DFT results

crystal	symmetry	system	functional	remark	volume [Å³ per atom]	experiment
K2AgGaCl6	Fm-3m	-1% biaxial strain in the (111) plane	PET-OMAD-S (machine-learned potential)	-	24.7	-
BeO	F-43m	-0.8% biaxial strain in the (111) plane	Tersoff (force field)	-	7.3	unstrained BeO (P63mc): volume = 6.90 Å³/atom (diffraction)
Mn	Fm-3m	-	AM05	doubtful	10.3	Mn (I-43m): volume = 12.21 Å³/atom (298 K, diffraction)
Ruddlesden-Popper Sr2MoO4	-	+1.2% uniaxial strain parallel to [110]	DFT (PBEsol)	-	13.8	-
elpasolite Cs2NaScF6	Fm-3m	-	PET-OMat-S (machine-learned potential)	-	18.1	-
Al4P3As	Amm2	+2.4% uniaxial strain along [010]	DFT (PBEsol)	-	21.3	-
zinc tin nitride	Ima2	-	r2SCAN meta-GGA	-	16.9	-
Ta2NbN3	Imm2	Imm2 order with 50% unlike pairs	DFT (PBE)	-	10.9	-
Co3 Cu1 Te4	P2/m	-	DFT (PBE)	-	18.5	-
3C-carborundum	F-43m	-	optB86b-vdW	-	10.5	volume = 10.35 Å³/atom (diffraction)
Ti2VMoN2	Imm2	+1% uniaxial strain along [010]	DFT (PBEsol)	-	11.7	-
ordered WS1.5Se0.5	Cm	P = 1 GPa	PBE+D3(BJ)	-	17.7	-
rhombohedral chromium sesquiselenide	-	-	PET-OMat-S (machine-learned potential)	-	20.6	volume = 19.49 Å³/atom (diffraction)
C1 Hf2 N2 Zr1	C2	under biaxial strain of +1.2% in the (001) plane	DFT (PBE)	-	12.3	-
Ga1 N8 Sc4 Y3	Pmmm	-1% uniaxial strain parallel to [100]	PET-MAD-S 1.6 (machine-learned potential)	-	12.4	-
SnO2	Fd-3m	-	DFT (PBE)	-	29.5	SnO2 (P42/mnm): volume = 11.91 Å³/atom (diffraction)
ordered Cd0.5Hg0.5Se	P-4m2	under biaxial strain of -1% in the (001) plane	PET-OMAD-S (machine-learned potential)	-	28.3	-
TiTaCN	Cm	-	PET-MAD-S 1.6 (machine-learned potential)	-	10.4	-
Co17 Fe1 Ge8 La2	Fmmm	-	DFT (PBE)	-	13.3	-
Fe2 Pd1 Pt1	P4/mmm	under biaxial strain of -2% in the (100) plane	DFT (PBE)	-	13.8	-
Ge1 N4 Si2	Pm	under biaxial strain of +1.6% in the (001) plane	PET-MAD-S 1.6 (machine-learned potential)	-	11.2	-
silicon(IV) oxide	Pna21	+1.5% uniaxial strain parallel to [001]	DFT (PBE)	-	15.8	unstrained SiO2 (P3221): volume = 13.03 Å³/atom (diffraction)
In3GaO6	R3	-	r2SCAN meta-GGA	-	12.0	-
K1 Li1 Se6 Ta2	R3	-	DFT (PBE)	-	25.2	-